First-principles data

- LaCdIn5 in P4/mmm: HSE06 (remark: without LO-TO splitting) highest zone-center phonon frequency 152 cm⁻¹
- AgCuAl in Imma, No. 74: PET-OMAD-S (machine-learned potential) volume 14.3 Å³ per atom
- HBr phase III: r2SCAN mean electron effective mass 0.38 electron masses
- Au2CoSn in P4/mmm, No. 123: PBEsol net magnetic moment 0.38 μB per atom
- Cr3PtN in P-4m2, No. 115: SevenNet-l3i5 (machine-learned potential) (remark: doubtful) formation energy -0.40 eV per atom
- CsFeF6 in R-3, No. 148: PBEsol elastic constant C33 34.20 GPa, elastic constant C44 2.97 GPa, largest spin moment on one atom 2.302 μB, Poisson's ratio (Hill average) 0.301, longitudinal speed of sound in a polycrystal 2.399 km/s, transverse speed of sound in a polycrystal 1.279 km/s
- tetragonal MoB: r2SCAN+rVV10 volume 10.2 Å³ per atom [experiment: volume = 10.23 Å³/atom (diffraction)]
- MoIn2SbO8 in Cmmm, No. 65: PET-OMat-S (machine-learned potential) bulk modulus 164 GPa
- ScNbO4 in Cmmm, No. 65: LDA lowest optical phonon at the zone centre (negative if imaginary) -45.42 cm⁻¹
- CaMg5GaSn in C2/c, No. 15: OFR2 volume 23.7 Å³ per atom
- chalcopyrite AgAlSe2 in I-42d, No. 122: MS0 volume 24.5 Å³ per atom [experiment: volume = 23.83 Å³/atom (diffraction)]
- Zn3PbHg2S6 in P1, No. 1, constrained to the Zn3CdHg2S6 lattice: PBEsol calculated smallest direct gap 1.283 eV
- SnS2 in P21/c, -3% biaxial strain in the (100) plane: HSE06+D3 calculated smallest direct gap 3.061 eV, energy relative to the unstrained cell 6.315 meV/atom, mean in-plane stress, positive in tension -1.139 GPa [experiment: unstrained SnS2 (P-3m1): smallest direct gap = 2.88 eV (optical measurement)]
- VTe2 in R3m, at 1.5 GPa: LDA (VWN) (remark: doubtful: differences from other cells or methods may come from unequal k-meshes, smearings or other settings) net magnetic moment 0.18 μB per atom
- MgB2Se4 in I4/m, No. 87: r2SCAN bulk modulus 35 GPa
- BeIn2SiN4 in I-42m, No. 121: PET-OMat-S (machine-learned potential) (remark: without LO-TO splitting) highest zone-center phonon frequency 717 cm⁻¹
- Ca2OsBiO6 in R-3, No. 148: mBJ largest spin moment on one atom 2.391 μB, median energy of the optical transitions 6.126 eV
- InWN3 in Pmc21, No. 26, +3% biaxial strain in (001), no Poisson relaxation: HSE06 calculated smallest direct gap 1.913 eV, median energy of the optical transitions 4.623 eV
- ordered LaCuAl0.5In0.5Ga2 in Pmm2, No. 25, biaxially strained by +1.5% in the (100) plane: MACE-MPA-0 (machine-learned potential) energy relative to the unstrained cell 3.719 meV/atom, mean in-plane stress, positive in tension 1.895 GPa
- Al3NiS6 in R-3, No. 148: PET-OMat-S (machine-learned potential) elastic constant C44 20.24 GPa, Poisson's ratio (Hill average) 0.264, longitudinal speed of sound in a polycrystal 5.811 km/s, transverse speed of sound in a polycrystal 3.290 km/s, elastic Debye temperature 419.7 K
- MgSiO3 in P21/c, No. 14: PBEsol mean electron effective mass 0.42 electron masses
- Cs2AgRhCl6 in Fm-3m, No. 225: HSE06 mean electron effective mass 0.43 electron masses
- Sc3ZrRu4 in C2/m, No. 12: HSE06 (remark: doubtful: it includes the strain energy of another functional's geometry) formation energy -0.79 eV per atom
- chalcostibite CuSbS2, uniaxial strain ∥ [010]: -3.6%: HSE06 calculated band gap 1.66 eV [experiment: CuSbS2 (Pnma): band gap = 1.5 eV (direct, p-type)]
- C4H10N2S4 in P21/c, No. 14: LDA mean electron effective mass 1.33 electron masses
- Cu2Sn2Te3 in P21/c, No. 14: rev-vdW-DF2 volume 25.5 Å³ per atom
- NaClF in I4/mmm, No. 139, biaxially strained by +1.6% in the (110) plane: r2SCAN hole mass (harmonic mean over directions) 1.706 m_e, energy relative to the unstrained cell 1.174 meV/atom, mean in-plane stress, positive in tension 0.863 GPa
- Ti4GeN2 in Cmcm, No. 63, uniaxial strain ∥ [100]: +3%: r2SCAN longest distance from Ti to its first shell of neighbours 2.227 Å, mean transverse strain -0.897 %
- Sc2FeVO6 in R3, No. 146: MACE-MPA-0 (machine-learned potential) lowest optical phonon at the zone centre (negative if imaginary) 151.6 cm⁻¹
- ordered LiAlSe0.5Te1.5 in C2, No. 5: SG4 formation energy -0.69 eV per atom
- full-Heusler FeCo2Ge: mBEEF density of states within about 0.2 eV of the Fermi level 0.171 states/eV per atom, mean Fermi velocity 8.893 10⁵ m/s, spin polarisation near the Fermi level 76.70 %, largest spin moment on one atom 3.083 μB
- FeCuGa2 in P4/mmm, No. 123, uniaxial ε_[001] = +2.4%, ε_⊥ = 0: PBEsol mean distance to the nearest neighbour 2.564 Å, shortest distance from Fe to its first shell of neighbours 2.564 Å, longest distance from Fe to its first shell of neighbours 2.784 Å